## (11-20)-oriented Ni₂Pd surface in #164, thickness t = 6.6 Å
vdW-DF-cx results
work function: 4.36 eV

## MoTaS₄ in #187, W-on-Mo substitution, +1% (0001) epitaxial strain, dopant fraction 1/4
r2SCAN+rVV10 results
substitution energy: 0.21 eV

## In5GaSe6 in Cm, sheet, 1 layer
r2SCAN+D3(BJ) results
formation energy: -0.60 eV per atom

## SnMg₂SiN₄ in #82, neutral Mg monovacancy (site 1 of 2), 32 atoms per supercell
DFT (PBE) results
mean outward shift of the defect site's first shell of neighbours: 0.202 Å
largest shift of a host atom: 0.204 Å

## AlBNP in P3m1, Ga substituting for Al, 1 in 9
DFT-LDA results
remark: doubtful: it includes the strain energy of another functional's geometry
substitution energy: 1.62 eV

## VMoS₄ in #187, Fe-on-vanadium substitution, sublattice concentration 1/4
DFT-LDA results
density of states within about 0.4 eV of the Fermi level: 0.161 states/eV per atom
largest spin moment on one atom: 0.000 μB

## AlAs (aluminum arsenide), (110)-oriented surface, thickness t = 14.2 Å
PBE+D3 results
ionization energy: 5.38 eV
experimental value: AlAs (F-43m): ionisation energy = 6 eV

## Ga₁₅Ge₂As₁₀Sb₃ in #1, far configuration
DFT-LDA results
remark: doubtful
interaction energy of the pair (negative for attraction): 0.051 eV

## NiCoSi₄ in #166, neutral Si-on-Ni antisite defect, 24 atoms per supercell
DFT (PBEsol) results
density of states within about 0.4 eV of the Fermi level: 0.261 states/eV per atom

## Au in Fm-3m
LDA (VWN) results
density of states within about 0.4 eV of the Fermi level: 0.280 states/eV per atom

## L12 TiZn3 in Pm-3m
DFT (PBEsol) results
lattice constant a: 3.854 Å
density: 7.077 g/cm³
mean distance to the nearest neighbour: 2.725 Å
shortest distance between two atoms: 2.725 Å
experimental value: a = 3.958 Å (L1_2 (AuCu3 type))

## (010)-oriented ZrCaSi₂ surface in #38, thickness t = 4.1 Å
DFT (PBE) results
remark: doubtful
density of states at the Fermi level: 1.004 states/eV per atom

## FeI₂ (iron(II) iodide), sheet, biaxially strained in-plane by +0.5%
MS2 results
remark: not the ground state
density of states within about 0.4 eV of the Fermi level: 0.782 states/eV per atom
spin polarisation near the Fermi level: -93.85 %
largest spin moment on one atom: 3.386 μB

## Ni₂Co₂MoV in #5
PET-OMat-S (machine-learned potential) results
transverse speed of sound in a polycrystal: 3.016 km/s
elastic Debye temperature: 442.9 K

## (110)-oriented Sn₄Ni₃ surface in #12, thickness t = 7.8 Å
DFT (PBE) results
work function: 4.43 eV

## GaTh₂ in #140
r2SCAN meta-GGA results
formation energy: -0.42 eV per atom

## Sr2FeO4 in I4/mmm
DFT (PBE) results
lattice constant a: 3.868 Å
lattice constant c: 12.44 Å
density: 5.266 g/cm³
mean distance to the nearest neighbour: 2.102 Å
shortest distance between two atoms: 1.934 Å
experimental value: a = 3.846, c = 12.374 Å (1.8 K, neutron powder diffraction)

## (0001)-oriented 4H-silver surface in #194, thickness t = 4.8 Å
SCC-DFTB (tight binding) results
surface energy: 1.02 J/m²
experimental value: Ag (Fm-3m): mean surface energy = 1.14 J/m² (crystal-vapor)

## Ti₃CN₂ in #11
DFT (PBEsol) results
density of states within about 0.4 eV of the Fermi level: 0.351 states/eV per atom

## Zn₂Ni₃O₈ in #186, neutral Zn monovacancy (4-fold site), 26-atom supercell, referenced to the pure elements
WC results
remark: doubtful: it includes the strain energy of another functional's geometry
formation energy: 4.82 eV

## Si₄C₃Ge in #215
r2SCAN meta-GGA results
remark: doubtful
density of states within about 0.4 eV of the Fermi level: 0.090 states/eV per atom

## (11-20)-oriented AlGaAs₂ surface in #156, thickness t = 6.0 Å
HSE06@PBE results
electron affinity: 4.31 eV

## Ca2PtZn in Amm2, (010) surface, 4.2 Å film
DFT (PBE) results
mean distance to the nearest neighbour: 2.702 Å
distance between the film's outermost nuclei: 3.094 Å
shortest distance between two atoms: 2.544 Å

## Hf3CN2 in P6322, Se substituting for N (site 1 of 2), 8.33% Se
optB88-vdW results
density of states within about 0.4 eV of the Fermi level: 0.263 states/eV per atom